Simulation summary

At the PBEsol level, Li₂CuSb (F-43m, cubic) shows a calculated minimum direct band gap of 1.040 eV.
At the r2SCAN level, trigonal tellurium (P3₂21, trigonal) shows a calculated minimum direct band gap of 0.516 eV. Experimentally, Te (P3221) has a band gap of 0.33 eV (0 K, direct).
According to HSE06@PBE, lithium zinc antimonide (P6₃mc, hexagonal) (uniaxially strained by +1.2% along [010]) has a calculated minimum direct band gap of 0.991 eV.
According to HSE06@PBE, ZrHfSiO₆ (P2, monoclinic) (at 1 GPa) has a calculated minimum direct band gap of 6.492 eV.
According to GW (G0W0@PBEsol), Hf₂ZrSe₆ (P-3m1, trigonal) (biaxial ε∥ = +1.6%, (0001) plane) has a calculated minimum direct band gap of 1.683 eV.
At the PBE level, zirconium titanate (P-4m2, tetragonal) (at 2 GPa) shows a calculated minimum direct band gap of 2.387 eV. In the lab, ZrTiO4 (alloy, Pbcn) at ambient pressure shows a band gap of 3.65 eV (diffuse reflectance at room temperature).
At the PBE level, cadmium metavanadate (Fm-3m, cubic) (at 15 GPa) (remark: doubtful: the gap is so narrow that the bands may be crossed or inverted) shows a calculated minimum direct band gap of 0.067 eV.
According to PBE0@PBE, Hf₂SnGeO₈ (Cmmm, orthorhombic) (biaxial ε∥ = -0.75%, (010) plane) has a calculated minimum direct band gap of 4.715 eV.
At the PW91 level, a freestanding sheet of Mo₃Se₅S shows a calculated minimum direct band gap of 1.478 eV.
At the HSE06@PBE level, GeHf₂O₆ (C222, orthorhombic) shows a calculated minimum direct band gap of 6.122 eV.
According to r²SCAN+D3(BJ)-ATM, AsTaBr₈ (P2/m, monoclinic) has a calculated minimum direct band gap of 0.674 eV.
At the LDA level, Al₆PAs₃Sb₂ (Pmm2, orthorhombic) shows a calculated minimum direct band gap of 0.755 eV.